Simulation summary

## W2ZnCdO8 (P2)
PET-OMAD-S (machine-learned potential) results
shear modulus (Hill average): 39.32 GPa
Young's modulus (Hill average): 107.3 GPa
Poisson's ratio (Hill average): 0.365
longitudinal speed of sound in a polycrystal: 4.825 km/s
transverse speed of sound in a polycrystal: 2.227 km/s
elastic Debye temperature: 328.5 K

## AlB7N8 (Imm2), under 1.5 GPa
GFN1-xTB (tight binding) results
volume: 9.6 Å³/atom

## AuRbSe (Cmcm), under biaxial strain of +0.8% in the (100) plane
GW (G0W0@PBEsol) results
theoretical smallest direct gap: 3.120 eV

## V2MgCa2O7 (Cmc2_1)
PBE+U results
lattice constant a: 18.95 Å
lattice constant b: 5.315 Å
lattice constant c: 5.499 Å

## ZrTi3S8 (Cmmm)
DFT-PBEsol results
remark: doubtful: it includes the strain energy of another functional's geometry
formation energy: -1.29 eV/atom

## GaIn2P2As (Imm2)
DFT-r2SCAN results
volume: 24.7 Å³/atom

## ordered Mo0.75W0.25S2 (Imm2), under biaxial strain of -2% in the (010) plane
r2SCAN+D3(BJ) results
lattice constant a: 3.106 Å
lattice constant b: 24.87 Å
lattice constant c: 5.380 Å
density: 5.820 g/cm³
mean distance to the nearest neighbour: 2.387 Å
shortest distance from S to its first shell of neighbours: 2.385 Å

## Ge3S2Se (P-3m1)
DFT-PBE results
shear modulus (Hill average): 45.23 GPa
Young's modulus (Hill average): 108.2 GPa
elastic constant C11: 120.1 GPa
elastic constant C12: 26.04 GPa
elastic constant C13: 36.43 GPa
elastic constant C33: 97.91 GPa

## CdI2-type PdTe2, under 2 GPa
PET-MAD-S 1.6 (machine-learned potential) results
volume: 24.3 Å³/atom
observed: PdTe2 (P-3m1) at ambient pressure: volume 23.90 Å³/atom (113 K, diffraction)

## SnTi2PbO6 (P4/mmm)
PBE+rVV10L results
hole mass (harmonic mean over directions): 0.345 m_e

## alpha-V2O5 (Pmmn), +1% biaxial strain in (100), no Poisson relaxation
DFT-PBE results
theoretical band gap: 1.89 eV
observed: unstrained V2O5 (Pmmn): band gap 2.2 eV (indirect)

## B2 AlRu (Pm-3m)
PW91 results
theoretical band gap: 0.00 eV
observed: band gap 0 eV (metallic, no gap)

## MnGaAlS4, sheet, +4.5% uniaxial strain in its plane, at right angles to a shortest lattice vector
MACE-MPA-0 (machine-learned potential) results
energy relative to the unstrained cell: 8.160 meV/atom
uniaxial stress, positive in tension: 3.306 N/m

## ScTaN2 (P63/mmc)
DFT-PBEsol results
density of states within about 0.2 eV of the Fermi level: 0.019 states/eV per atom

## MgSiO3 (Imm2), space group Cm before optimization
MS2 results
energy relative to the Imm2 structure: 0.00 meV/atom

## AlIn3P4 (P-43m)
DFT-PBE results
volume: 24.9 Å³/atom

## CdCa2H6 (I4/mmm)
DFT-PBEsol results
lowest optical phonon at the zone centre (negative if imaginary): -273.5 cm⁻¹

## ordered TiSi0.5Ge0.5 (Pmmm)
PET-OMat-S (machine-learned potential) results
volume: 15.5 Å³/atom

## YNi5 (P6/mmm), +3% biaxial strain in the (0001) plane, other dimensions held
DFT-PBE results
density of states within about 0.2 eV of the Fermi level: 1.012 states/eV per atom
spin polarisation near the Fermi level: -35.78 %
largest spin moment on one atom: 0.376 μB

## In (P6/mmm)
PBE+D3 results
density of states within about 0.2 eV of the Fermi level: 0.530 states/eV per atom

## ordered Mg0.5Hg0.5Se (P-6m2)
PBE+D3(BJ) results
density: 5.432 g/cm³
mean distance to the nearest neighbour: 2.623 Å
lattice constant a: 4.329 Å
lattice constant c: 14.43 Å
mean distance from the Mg site to its 3 nearest neighbours: 2.614 Å

## PaIr3 (Pm-3m), +1.2% biaxial strain in the (001) plane
DFT-r2SCAN results
remark: without LO-TO splitting
highest zone-center phonon: 163 cm-1

## Ge2Sb2Te5 (P-1), P-1 order with 50% unlike pairs
DFT-PBE results
remark: doubtful: it includes the strain energy of another functional's geometry
energy relative to the Cm order: -3.793 meV/atom

## AlAgK2Cl6 (Fm-3m)
PET-OMAD-S (machine-learned potential) results
formation energy: -1.52 eV/atom